Computed values

tetragonal PdO (P42/mmc) | PBE | V/N 12.9 Å^3/atom [expt.: volume = 12.23 Å³/atom (diffraction)]
triclinic PbO3H3 (P1) | r2SCAN | V/N 10.4 Å^3/atom
β-TeO3 | r2SCAN+U | V/N 11.5 Å^3/atom [expt.: volume = 11.35 Å³/atom (diffraction)]
orthorhombic BOF (Pca2_1), without spin polarization | r2SCAN+rVV10 | V/N 9.1 Å^3/atom
orthorhombic Mn3Ge2Sb (Cmcm) | r2SCAN | V/N 17.9 Å^3/atom
monoclinic AlCo4P3 (Pc) | r2SCAN | V/N 11.5 Å^3/atom
rhombohedral SnAgSe2 (R-3m) | PBE | V/N 23.6 Å^3/atom
trigonal WTlCsO4 (P-3m1) | HSE06 | V/N 22.6 Å^3/atom
rhombohedral Ni3Ca2Ge (R-3m) | r2SCAN | V/N 15.9 Å^3/atom
triclinic SnPbCs (P1) | r2SCAN | V/N 46.9 Å^3/atom
LiYZr2O6 (Pmn21) | r2SCAN | V/N 12.5 Å^3/atom
LiWBr5 (C2/m) | r2SCAN+rVV10 | V/N 25.9 Å^3/atom